With PBEsol, we obtain for tetragonal YTiGe (space group P4/nmm) a lattice parameter a of 4.011 angstrom, a c-axis lattice parameter of 7.585 angstrom, a density ρ of 5.700 g/cm³, a mean nearest-neighbour (NN) spacing of 2.795 angstrom and a shortest interatomic distance of 2.724 angstrom. As measured, it has a = 4.049, c = 7.63 Å (diffraction).
Calculations on a freestanding sheet of monoclinic Bi₃SbSe₂Te₄ (space group Pm) (1 layer) with HSE06@PBE (remark: doubtful) yield a valence band maximum below the vacuum level of 5.4 eV.
With PBEsol, we obtain for neutral Cᵢ in rhombohedral Al₄HfZrC₅ (space group R3m) (33-atom cell) a maximum host-atom displacement of 0.577 angstrom.
With rev-vdW-DF2, we obtain for a freestanding sheet of monoclinic WMoSeTe₃ (space group C2/m) (2 layers) an electron band mass of 1.12 mₑ.
With PBE, we obtain for rhombohedral gallium fluoride a stiffness matrix element C44 of 58.90 GPa, an isotropic Poisson ratio (VRH) of 0.076, a longitudinal sound velocity vl (polycrystalline) of 4.705 km s⁻¹, a S-wave velocity of the polycrystalline material of 3.187 km s⁻¹ and a Debye temperature ΘD from the average sound velocity of 445.7 K.
Calculations on rhombohedral GeSb₂Se₂Te₂ (space group R3m) with rev-vdW-DF2 yield a calculated bandgap energy of 0.4 eV.
With PBE0@PBE, we obtain for the (100) facet of tetragonal SnGeO₄ (space group P-42₁m) (4.6 Å film) a calculated Eg^dir of 5.105 eV.
With vdW-DF-cx, we obtain for the (100) facet of monoclinic aluminum niobate (5.8 Å film) an electron affinity of 3.9 eV.
Calculations on the (010) facet of monoclinic MgZn₂S₃ (space group Cc) (17.2 Å film) with LDA yield a calculated bandgap energy of 2.6 eV.
Calculations on the (111) facet of cuprite (cuprous oxide) (4.9 Å film) with HSE03 yield a calculated bandgap energy of 1.8 eV. Measurements on bulk Cu2O (Pn-3m) find a band gap of 2.17 eV (300 K, direct).
With r2SCAN+D3(BJ), we obtain for a sheet of InGaSeTe (space group R3m) (1 layer) a cleavage energy Ecl of 0.3 J/m2.
Calculations on Ta(Ti) (site 2 of 3) in trigonal TiSiC₂ (space group P3m1) (1 in 9) with MACE-MPA-0 (machine-learned potential) yield a substitutional energy of 0.2 eV.
With PBEsol, we obtain for the (001) facet of tetragonal CoCu₂ (space group I4/mmm) (22.0 Å film) an electronic DOS in a window of about ±0.2 eV centered on the Fermi energy of 0.840 states/eV per atom, an electron spin polarization in an energy window around EF of -63.36 % and a maximum local spin moment of 1.678 μB.
With HSE06, we obtain for a (0001) film of Te (about 14 Å thick, with Se for the outermost Te) (remark: doubtful: this k-mesh is coarse for a metal) a WF of 5.5 eV.
With PBEsol, we obtain for the (110) facet of tetragonal ZrCd₂ (space group I4/mmm) (4.4 Å film) a mean nearest-neighbour (NN) spacing of 2.956 angstrom, a separation of the film's two opposite outermost atomic planes of 2.312 angstrom and a shortest interatomic distance of 2.924 angstrom.
With PBEsol, we obtain for the (110) facet of orthorhombic HfSnS₄ (space group Imma) (10.3 Å film) a valence band maximum below the vacuum level of 6.2 eV.
With PET-MAD-S 1.6 (machine-learned potential), we obtain for the (10-11) facet of trigonal titanium dioxide (space group P3₂21) (7.8 Å film) a specific surface energy of 0.3 J/m2. Experimentally, TiO2 (rutile, P42/mnm) has a mean surface energy of 2.2 J/m² (anhydrous surface).
With PBE, we obtain for monoclinic Y₂Sc₂AlIn₃N₈ (space group P2) a formation enthalpy of -0.8 eV per atom.
Calculations on the (11-20) facet of rhombohedral rubidium hexafluoroarsenate (space group R-3) (3.8 Å film) with PBEsol yield a valence band maximum below the vacuum level of 9.2 eV.
Calculations on Cl(S) (site 1 of 2) in monoclinic CsAg₃S₂ (space group C2/m) (25% Cl) with PBEsol yield a calculated electronic gap between occupied and empty levels of 0.000 eV.
With PBE+D3(BJ), we obtain for a freestanding sheet of monoclinic BiSbTe₃ (space group C2/m) (2 layers) a cleavage energy Ecl of 0.5 J/m2.
Calculations on Ti(Zr) in AuBe5-type ZrNi₅ (space group F-43m) (1 in 4) with PBE yield a substitutional energy of 0.6 eV.
With rSCAN, we obtain for Pb2TeS (space group P4/mmm) a bulk elastic modulus of 49 GPa.
Calculations on neutral V(Pd) in cubic Li₂PdAl (space group F-43m) (32-atom cell) with PBE (remark: doubtful) yield an electronic DOS in a window of about ±0.4 eV centered on the Fermi energy of 0.379 states/eV per atom.
With LDA, we obtain for a freestanding sheet of γ-gallium selenide (space group R3m) (3 layers) (remark: doubtful) a valence band maximum below the vacuum level of 5.5 eV. When GaSe (phase not stated) is measured, the ionisation energy is 5.4 eV.
Calculations on the (110) facet of NaCl-type lithium hydride (14.2 Å film) with PBE yield a valence band maximum below the vacuum level of 4.4 eV.
With PET-OMat-S+D3(BJ) (machine-learned potential), we obtain for triclinic Rb₂Au₂I₃Cl₃ (space group P1) a S-wave velocity of the polycrystalline material of 0.807 km s⁻¹ and a Debye temperature ΘD from the average sound velocity of 82.93 K.
Calculations on the (110) surface of VGeSi (space group F222) (8.2 Å film) with PBE yield a specific surface energy of 1.9 J/m2.
Calculations on the (110) facet of cubic TaNb₃ (space group Fm-3m) (9.4 Å film) with PBE yield a calculated bandgap energy of 0.0 eV.
Calculations on the (110) facet of L10 IrV (7.7 Å film) with PBE yield an electronic DOS in a window of about ±0.2 eV centered on the Fermi energy of 1.326 states/eV per atom.
With HSE06@PBE, we obtain for a freestanding sheet of monoclinic In₂GaSe₃ (space group Cm) (2 layers) a valence band maximum below the vacuum level of 5.9 eV.
Calculations on neutral Nᵢ in CsCl-type TiRu (32-atom cell, Ti-rich) with PET-MAD-S 1.6 (machine-learned potential) yield a defect formation energy of -0.6 eV.